PbSiGe₆ in No. 82 by PET-OMAD-S (machine-learned potential) (remark: without LO-TO splitting) → highest zone-center phonon frequency 347 cm⁻¹
MgCaSrSe₃ in No. 15 by GGA-PBEsol → calculated band gap 2.15 eV
Pt₂LaSrSb₂ in No. 164 by HSE12s → lowest optical phonon at the zone centre (negative if imaginary) 27.50 cm⁻¹
TiHfMg₂N₄ in No. 10, +1.5% uniaxial strain along [001], other dimensions held by B3PW91 → calculated smallest direct gap 2.020 eV
VCaO₃ in No. 167 by r²SCAN → density of states within about 0.2 eV of the Fermi level 0.354 states/eV per atom
HgCu₂GeTeSSe₂ in No. 1 by HISS → volume 23.5 Å³ per atom
PdCu₅Ti₂ in No. 139 by r²SCAN → formation energy 0.00 eV per atom
CTe₂ in No. 72 by HSE06+D3(BJ) → lowest optical phonon at the zone centre (negative if imaginary) 47.84 cm⁻¹
InIrZrMg in No. 216 by r²SCAN → elastic constant C44 96.72 GPa, Poisson's ratio (Hill average) 0.328, longitudinal speed of sound in a polycrystal 4.678 km/s, transverse speed of sound in a polycrystal 2.364 km/s, elastic Debye temperature 301.4 K
W2GeC in P63/mmc by GGA-PBEsol → bulk modulus 252 GPa
Zn₄CdMgSe₂Te₄ in No. 21, +3.6% shear strain between [100] and [010] by LDA → energy relative to the unstrained cell 2.934 meV/atom, shear stress 0.980 GPa
CuAuCo in No. 156, +3% biaxial strain in the (11-20) plane by WC → calculated band gap 0.00 eV
Sr3Sc2O5S in P4/mmm by r²SCAN → density 4.319 g/cm³, mean distance to the nearest neighbour 2.308 Å, lattice constant a 4.069 Å, lattice constant c 10.80 Å, mean distance from the S site to its 22 nearest neighbours 3.627 Å
AlSc₃N₄ in No. 166 by PET-OMat-S (machine-learned potential) → volume 10.8 Å³ per atom
VYOSe₂ in No. 12 by r²SCAN → density of states within about 0.4 eV of the Fermi level 0.233 states/eV per atom, spin polarisation near the Fermi level 89.62 %, largest spin moment on one atom 1.943 μB
Bi₃Sb₂Se in No. 164 by LDA → density of states within about 0.2 eV of the Fermi level 0.565 states/eV per atom
CuGaSn2O6 in R3 by GGA-PBEsol (remark: doubtful: the average over energy may be far from the value at the Fermi level itself, and can even change the other way) → density of states within about 0.2 eV of the Fermi level 0.730 states/eV per atom
Ga₂IrLi in No. 225 by MS2 → density of states within about 0.2 eV of the Fermi level 0.371 states/eV per atom, mean Fermi velocity 8.381 10⁵ m/s
CoPt5Fe2 in I4/mmm by LDA+SOC → calculated band gap 0.00 eV
B2 AlCo, +1.5% shear strain between [001] and [110] by PET-OMat-S (machine-learned potential) → energy relative to the unstrained cell 1.129 meV/atom, shear stress 2.092 GPa
ZrSc₂Ba₃S₅O₄ in No. 1 by MACE-MPA-0 (machine-learned potential) → shear modulus (Hill average) 31.30 GPa, Young's modulus (Hill average) 78.29 GPa, highest zone-centre vibration of the computed cell 653.8 cm⁻¹, Poisson's ratio (Hill average) 0.251, longitudinal speed of sound in a polycrystal 4.669 km/s, transverse speed of sound in a polycrystal 2.693 km/s
Ag₂SrGe₂ in No. 139 by r²SCAN → resistivity times mean free path, ρλ (along c) 12.65 10⁻¹⁶ Ω m²
Al₆Zn₄AgMg in No. 12 by GGA-PBEsol → bulk modulus 81 GPa
LuSi₂NbO₈ in No. 119 by r²SCAN → bulk modulus 221 GPa
ZnSe in Cmc21 by PET-OMat-S+D3(BJ) (machine-learned potential) → volume 22.7 Å³ per atom [lab value: ZnSe (F-43m): volume 22.76 Å³/atom (diffraction)]
InAg₃Zr₄ in No. 123 by HSE → calculated band gap 0.00 eV
GaAlIn₄N₆ in No. 6 by GFN1-xTB (tight binding) → shear modulus (Hill average) 35.64 GPa, Young's modulus (Hill average) 93.52 GPa, highest zone-centre vibration of the computed cell 483.0 cm⁻¹, Poisson's ratio (Hill average) 0.312, Vickers hardness (empirical estimate) 5.382 GPa, longitudinal speed of sound in a polycrystal 4.783 km/s
HRhS2 in Pmn21, -1% biaxial strain in the (010) plane by BEEF-vdW → volume 17.2 Å³ per atom
Ni₂Mo in No. 191 by MACE-MPA-0 (machine-learned potential) (remark: without LO-TO splitting) → highest zone-center phonon frequency 288 cm⁻¹
In₄P₂BiSb in No. 115 by HISS → volume 30.1 Å³ per atom
AlCoBa₂ in No. 160 by PET-OMat-S (machine-learned potential) (remark: without LO-TO splitting) → highest zone-center phonon frequency 264 cm⁻¹
Al₃PtLa₂ in No. 166 by r²SCAN (remark: without LO-TO splitting) → highest zone-center phonon frequency 308 cm⁻¹